Task: estimate the r²SCAN+rVV10 result for Ag2TeBr6 (space group P2_1/c).
Answer: volume per atom 27.7 A^3/atom

Q: What does DFT-r2SCAN give for Lu2Hf2O7 (space group C2/m)?
A: The volume per atom is 15.6 A^3/atom.

Measurements on YGa2 (P6/mmm) find a volume of 21.05 Å³/atom (diffraction).
Q: What does DFT-PBEsol give for YGa2 (space group P6/mmm)?
A: The volume per atom is 20.2 A^3/atom.

Task: estimate the DFT-r2SCAN result for Li2Zn2W2O9 (space group P-3c1).
Answer: volume per atom 10.8 A^3/atom

Q: What does DFT-r2SCAN give for Ca2Pt2Al (space group C2/c)?
A: The volume per atom is 21.3 A^3/atom.

Task: estimate the r²SCAN+rVV10 result for CuZn2InSe4 (space group I-42m).
Answer: volume per atom 23.3 A^3/atom

Task: estimate the r²SCAN+rVV10 result for BaCaSi (space group Pnma).
Answer: volume per atom 32.6 A^3/atom

Q: What does r²SCAN+U give for Ni8InSn8O3(BO3)15 (space group R3)?
A: The volume per atom is 9.7 A^3/atom.

Task: estimate the DFT-r2SCAN result for Pt8Te (space group I4/mmm).
Answer: volume per atom 16.0 A^3/atom

As measured, CaCuAs2O7 (P21/c) has a volume of 12.97 Å³/atom (diffraction).
Task: estimate the DFT-r2SCAN result for CaCuAs2O7 (space group P2_1/c).
Answer: volume per atom 12.9 A^3/atom

Task: estimate the DFT-r2SCAN result for Ru2BeSi (space group Fm-3m).
Answer: volume per atom 11.5 A^3/atom

Task: estimate the DFT-r2SCAN result for Sc2TiNi3 (space group Immm).
Answer: volume per atom 15.2 A^3/atom

Task: estimate the r²SCAN+U result for MgCo2Mn2O8 (space group Imm2).
Answer: volume per atom 10.2 A^3/atom

Q: What does DFT-r2SCAN give for MgNi2Ga (space group Fm-3m) (no spin)?
A: The volume per atom is 12.5 A^3/atom.

Q: What does r²SCAN+rVV10 give for CuIn3Se5 (space group P1)?
A: The volume per atom is 26.7 A^3/atom.

As measured, ZrO2 (Fm-3m) has a volume of 10.99 Å³/atom (diffraction).
Task: estimate the DFT-r2SCAN result for c-ZrO2.
Answer: volume per atom 11.0 A^3/atom